Computed values

| Compound | Space group | experimental value | Theory | Result |
|---|---|---|---|---|
| Cs2NaGaP2 | Ibam | Cs2NaGaP2 (phase not stated): density = 4.01 g/cm³ (orthorhombic, X-ray density) | r2SCAN+rVV10 | energy above the convex hull 0.0 meV/atom; cohesive energy Ec 2.76 eV per atom; D_calc 4.07 g/cm^3 |
| Ba(AsF6)F | P-1 | - | r²SCAN | As quadrupolar coupling constant CQ (absolute value) 2.84 MHz; highest ν_NQR(As) 1.42 MHz |
| LaScAl | P4/nmm | - | r²SCAN | on-site magnetic moment m_La 0.08 μ_B; on-site magnetic moment m_Sc 0.41 μ_B |
| C8H12CdN6O4S2 | P2_1/c | - | HSE | calculated minimum direct energy gap 4.02 eV; calculated electronic band gap Eg with SOC included 4.02 eV |
| RbSnO(AsO4) | Pna2_1 | - | r2SCAN with spin–orbit coupling | r2SCAN band gap with spin-orbit coupling 3.10 eV |
| Sc2NiCuC | P4/mmm | - | r²SCAN | main component Vzz of the EFG tensor at Sc -8.53 ×10²¹ V/m²; scandium electric field gradient (EFG) asymmetry parameter 0.14; Sc quadrupolar coupling constant CQ (absolute value) 45.4 MHz; highest ν_NQR(Sc) 9.70 MHz; main component Vzz of the EFG tensor at Ni -6.13 ×10²¹ V/m²; nickel electric field gradient (EFG) asymmetry parameter 0.00 |
| Sc8Cu2In | C2/m | - | r²SCAN | In quadrupolar coupling constant CQ (absolute value) 61.5 MHz; highest ν_NQR(In) 10.0 MHz |
| AuIn4S3 | Pmmn | - | r2SCAN+rVV10 | ε2^inter(3 eV) 9.2; ε2^inter(5 eV) 7.4 |
| Ag4Sb | I4/m | - | r²SCAN | ε2^inter(3 eV) 9.2; ε2^inter(5 eV) 5.1 |
| ordered Hg0.5Zn0.5Se | Pmn2_1 | - | HSE | calculated minimum direct energy gap 0.87 eV; calculated electronic band gap Eg with SOC included 0.78 eV; calculated direct gap Eg,dir with spin-orbit coupling included 0.78 eV |
| C26H29HgNO3 | P1 | - | r2SCAN+rVV10 | hole effective mass along [100] 5.7 m₀ |
| Y2Sc3Pt2 | C2/m | - | r²SCAN | Y-projected spin moment magnitude from a calculation with spin-orbit coupling 0.18 μ_B; Sc-projected spin moment magnitude from a calculation with spin-orbit coupling 0.14 μ_B; spin contribution to the total magnetic moment with SOC 1.97 μB per formula unit |
| NiP3O9 | P-1 | - | r2SCAN+U | energy above the convex hull 99 meV/atom; D_calc 3.09 g/cm^3 |
| Cu3Ag2Zn4 | C2/m | - | r²SCAN | cell volume per atom 13.8 A^3/atom |
| Ca3Co(CN)3 | P6_3/m | - | r²SCAN | N quadrupolar coupling constant CQ (absolute value) 1.68 MHz; highest ν_NQR(N) 1.66 MHz |
| Mg2Ir5BeB2 | P4/mbm | - | r²SCAN | ε2^inter(3 eV) 11; ε2^inter(5 eV) 11 |
| Sr3EuIrO6 | R-3c | - | r²SCAN | electron effective mass along c 5.2 m₀ |
| Sc4As3Se | Cmmm | - | r²SCAN | ε2^inter(3 eV) 11; ε2^inter(5 eV) 9.5 |
| BaLaGaO4 | P212121 | - | r²SCAN | bulk modulus B 106 GPa |
| Ba3Mg2In | Cmmm | - | r²SCAN | formation energy -0.22 eV per atom |
| Zr3Ti2Bi3 | P6_3/mcm | - | r²SCAN | DOS at the Fermi level 0.87 per eV per atom |
| Cs2Ba3I8 | C2/m | - | r2SCAN+rVV10 | average Bader volume of Cs 41.1 Å^3; average Bader volume of Ba 29.9 Å^3; average Bader volume of I 60.2 Å^3 |
| AuInAl | P4/nmm | - | r²SCAN | ε2^inter(3 eV) 18; ε2^inter(5 eV) 4.5 |
| beta-zirconium nitride chloride | - | band gap = 3.0 eV | r2SCAN with spin–orbit coupling | r2SCAN band gap with spin-orbit coupling 2.06 eV |